MnPd8 [I4/mmm] was studied in DFT-PBEsol, where its lattice parameter a equals 8.200 Å and its lattice constant c equals 3.864 Å. HfNbMnCo [No. 216] was studied in PBEsol+DMFT, where its maximum dynamically screened moment of a d shell in the paramagnetic state equals 0.679 μ_B, its largest equal-time local magnetic moment of any d shell equals 1.849 μ_B and its mass enhancement m*/m equals 1.949. GaSi₃Sn₄Bi₄ [No. 8] was studied in DFT-r2SCAN, where its volume equals 26.7 Å³ per atom. Within rigid-ion Morse (force field), coesite (SiO2) [C2/c] is found to have a volume of 11.6 Å³ per atom. In experiments on it, the volume is 11.39 Å³/atom (diffraction). Gallium-site tin in TiRhPdGa [No. 119] (substitution level 1/8) was studied in DFT-HSE06, where its density of electronic states g(E) within roughly 0.4 eV on either side of the Fermi level equals 0.404 states/eV per atom. Within r2SCAN+SOC, the (110) surface of Mg3RhAg2 [P4/mmm] (11.2 Å film) is found to have a computed band gap Eg of 0.00 eV. Within r2SCAN+D3(BJ), K₂Au₄AsPSe₈ [No. 16] is found to have a hole effective mass mh* harmonically averaged over directions of 0.592 mₑ. the Ru₂AlP(1 0 0) surface [No. 63] (7.7 Å thick layer) was studied in SOGGA (remark: doubtful: it includes the strain energy of another functional's geometry), where its γ_surf equals 2.46 J m-2. the ScPd₃Au₃(0001) surface [No. 148] (9.3 Å thick layer) was studied in DFT-PBEsol, where its work function φ equals 4.90 eV. La3Pt3InSn2 [Amm2] was studied in DFT-PBEsol, where its bulk modulus B0 equals 104 GPa. A neutral magnesium vacancy defect (site 2 of 3) in Mg₃CdZn₂Se₆ [No. 8] (supercell size: 36 atoms) was studied in r2SCAN+rVV10 (remark: doubtful: the moment doesn't fit the electron count, so bands are partly filled on this k-mesh), where its computed max. energy gap near EF equals 1.764 eV and its computed highest occupied to lowest unoccupied eigenvalue gap equals 0.000 eV. Within WC, the (11-20) surface of HgZn4SeTe4 [R3m] (4.3 Å film) (remark: doubtful: it includes the strain energy of another functional's geometry) is found to have a γ_surf of 0.26 J m-2. Within DFT-r2SCAN, Au₈Al [No. 139] is found to have a ρ of 17.19 g/cc, a mean nearest-neighbor separation of 2.832 Å, a lattice parameter a of 8.682 Å, a lattice constant c of 4.107 Å and an average distance d_avg from Au to the 12 nearest atoms of 2.903 Å. the GaAl₄As₂Sb₃(1 0 0) surface [No. 119] (4.2 Å thick layer) was studied in DFT-r2SCAN, where its EA equals 3.85 eV. Within PBEsol+D3(BJ), LuTeH [No. 187] is found to have a volume of 16.8 Å³ per atom. The (001) surface of Ta3Al [Cmcm] (7.0 Å film) was studied in DFT-r2SCAN, where its mean nearest-neighbor separation equals 2.777 Å, its vertical distance between the film's topmost and bottommost nuclei equals 5.144 Å and its closest atom–atom distance equals 2.739 Å. the Co₂PtNi₈(0 0 1) surface [No. 12] (5.4 Å thick layer) was studied in PBEsol+SOC (remark: doubtful: it includes the strain energy of another functional's geometry), where its γ_surf equals 2.90 J m-2. Within r2SCAN+D4, oxygen-site chlorine (1-fold site) in BaSrS₂O₈ [No. 164] (substitution level 1/24) is found to have a computed max. energy gap near EF of 2.659 eV and a computed highest occupied to lowest unoccupied eigenvalue gap of 1.441 eV. Within r2SCAN+D3(BJ), HfTiSe₂Te₂ [No. 8] is found to have a density of electronic states g(E) within roughly 0.2 eV on either side of the Fermi level of 0.212 states/eV per atom. Ti₂AlO₅ [No. 63] was studied in DFT-PBEsol, where its heat of formation equals -3.06 eV per atom. Within optB88-vdW, the CrIr₅(1 1 0) surface [No. 123] (5.7 Å thick layer) is found to have a net magnetization of 0.35 Bohr magnetons per atom. Within DFT-PBEsol, AgInTeSe [No. 24] is found to have a Voigt–Reuss–Hill shear modulus of 14.09 GPa, a Young's modulus E in the Hill approximation of 38.51 GPa, an excess enthalpy over a mechanical mixture of I-42d AgInTe₂ and I-42d AgInSe₂ of 11.77 meV per atom, an isotropic Poisson ratio (VRH) of 0.367, an isotropic aggregate VP of 3.362 km/s and a transverse elastic wave velocity in the polycrystal of 1.542 km/s. Within r2SCAN+D3(BJ), InSb₂Se₃ [No. 164] is found to have a lattice parameter a of 4.045 Å and a lattice constant c of 23.26 Å. the Sc₄RhPd₂Ga(10-10) surface [No. 166] (5.3 Å thick layer) was studied in DFT-PBEsol, where its work function φ equals 3.44 eV. Within HSE03, NbMoWSe₆ [No. 8] is found to have a computed band gap Eg of 0.00 eV. Yttrium-site calcium in YHfCo₄ [No. 216] (substitution level 1/4) was studied in DFT-r2SCAN, where its lattice parameter a equals 7.010 Å, its mean dopant-site bond length (CN = 16) equals 2.934 Å and its volumetric strain based on volume per atom equals -0.255 %. Within DFT-r2SCAN, platinum-site gold in Pt₂Ni₃ [No. 166] (Au doping level: 7.14%) is found to have a density of electronic states g(E) within roughly 0.4 eV on either side of the Fermi level of 0.947 states/eV per atom, a spin polarization around the Fermi energy of -64.20 %, a cell spin magnetic moment of 20.24 μ_B and a largest single-site spin moment (m_max) of 0.953 μ_B. Ta₃W₄N₇ [No. 187] was studied in DFT-r2SCAN, where its heat of formation equals -0.64 eV per atom. Sr substituting for Ca in Ca2CoC [I-42d] (1 in 12) was studied in MACE-MPA-0 (machine-learned potential), where its energy of substitution equals 0.25 eV. the Ti₂WCo₃Ge₃(0 1 0) surface [No. 38] (20.9 Å thick layer) was studied in HSEsol, where its computed band gap Eg equals 0.00 eV. Within DFT-PBEsol, a neutral Ba interstitial in Ba8SrPt4 [P-1] (26-atom cell) is found to have a density of electronic states g(E) within roughly 0.4 eV on either side of the Fermi level of 0.741 states/eV per atom. Within DFT-r2SCAN, the MgZr₃Co₂(1 0 1) surface [No. 123] (11.8 Å thick layer) is found to have a net magnetization of 0.40 Bohr magnetons per atom.